Crystal  Space group  System  experimental value  Functional  Remark  Result
YCo5  #191  biaxially strained by -1.5% in the (0001) plane  -  SevenNet-l3i5 (machine-learned potential)  -  E_strain 4.131 meV atom⁻¹; average of the two in-plane principal stresses (tension taken as positive) -3.266 GPa
Y2InBN4  Cm  -  -  PBE  doubtful: the gap is so narrow that the bands may be inverted  orientationally averaged effective hole mass (harmonic average) 1.174 m0
LaScO3  #156  under 4.5 GPa  -  r2SCAN  -  effective mass of electrons 1.05 m0
MgCdHgSe3  #156  -  -  PBEsol  -  density 5.727 g/cm³; average nearest-neighbor distance 2.609 Å; lattice constant a 4.294 Å; unit-cell edge length c 10.43 Å; ⟨d⟩ from the Se site to its 4 NNs 2.623 Å
MgZnSSe  P3m1  -  -  r2SCAN+rVV10  -  effective mass of electrons 0.21 m0
AuAg7InGa  #6  -  -  PBEsol  -  density 10.95 g/cm³; average nearest-neighbor distance 2.843 Å; lattice constant a 5.105 Å; b-axis length 2.895 Å; unit-cell edge length c 11.78 Å; cell angle beta (conventional cell) 98.02 °
Y3Al5N8  #35  -  -  PET-MAD-S 1.6+D3(BJ) (machine-learned potential)  -  E_f -1.50 eV atom⁻¹
Sr2TiSnO6  #87  biaxially strained by -2.4% in the (001) plane  -  optB88-vdW  -  E_strain 13.19 meV atom⁻¹; average of the two in-plane principal stresses (tension taken as positive) -6.992 GPa
CsScSeTe  #69  -  -  PET-OMAD-S (machine-learned potential)  -  E_f -1.29 eV atom⁻¹
zinc-blende BeSe  -  -3.6% [111] uniaxial strain, lateral dimensions fixed  unstrained BeSe (F-43m): electronic permittivity = 6.1  PBE+D3(BJ)  -  lowest optical phonon frequency at Γ (imaginary shown as negative) 538.6 cm^-1; average ε∞ 6.125; static refractive index n(0) averaged over directions 2.475; ne − no -0.022
GeF2  #19  biaxially strained by -1% in the (100) plane  -  HSE06@PBE  -  calculated smallest direct gap 5.605 eV
ordered In0.5Ga0.5N  #156  biaxially strained by -1.5% in the (0001) plane  -  LDA  -  strain perpendicular to the (0001) plane 0.910 %
MnCl2  #12  biaxially strained by -1.2% in the (001) plane  -  LDA  -  largest on-site spin moment 4.249 μ_B; E_strain 1.484 meV atom⁻¹; average of the two in-plane principal stresses (tension taken as positive) -1.006 GPa
CoPd3Ni2  #38  -  -  PET-OMat-S (machine-learned potential)  -  mean atomic volume 13.3 Å3/atom
Ag  Fm-3m  -  shear modulus = 30.3 GPa (fcc), Young's modulus = 76 GPa (fcc), C11 = 124 GPa (A1, single crystal, 298 K, adiabatic), C12 = 93 GPa (single crystal, 300 K), C44 = 46 GPa (fcc, single crystal), Poisson's ratio = 0.38 (bulk)  PET-OMat-S (machine-learned potential)  -  GH 21.85 GPa; polycrystalline Young's modulus (Hill) 60.52 GPa; elastic stiffness constant C11 102.5 GPa; elastic stiffness constant C12 79.89 GPa; elastic stiffness constant C44 33.95 GPa; polycrystalline Poisson's ratio ν (Hill average) 0.385
Cr3Si  #223  -  -  SCAN  -  density of states within about 0.2 eV of the Fermi energy 0.682 states/eV per atom
SrB6  #221  [110] axis strained uniaxially by -1.6%  -  PET-OMAD-S (machine-learned potential)  -  mean atomic volume 10.3 Å3/atom
Ba2ZrSnO6  #123  biaxially strained by +1.2% in the (110) plane  unstrained BaZr0.5Sn0.5O3 (alloy, Pm-3m): band gap = 4.2 eV (UV-vis diffuse reflectance at room temperature)  HSE06@PBE  -  calculated energy gap 4.98 eV
CoWP  #62  biaxially strained by +2.4% in the (001) plane  -  PBEsol  -  density of states within about 0.4 eV of the Fermi energy 0.625 states/eV per atom
FeCoO4  -  sheet, +1% biaxial strain in its plane  -  RPBE  -  net magnetic moment μ 0.47 Bohr magnetons per atom
Sn2S2SeTe  #156  biaxially strained by -2% in the (0001) plane  -  PBE+D3(BJ)  -  mean atomic volume 24.6 Å3/atom
NiVBiO6  Cc  -  -  PBEsol  -  net magnetic moment μ 0.22 Bohr magnetons per atom
YScO3  #156  -  -  PBE  -  mean atomic volume 12.6 Å3/atom
Au  #139  -  Au (fcc, Fm-3m): density = 19.32 g/cm³ (273 K)  PBEsol  -  lattice constant a 3.455 Å; unit-cell edge length c 2.873 Å; density 19.07 g/cm³; average nearest-neighbor distance 2.834 Å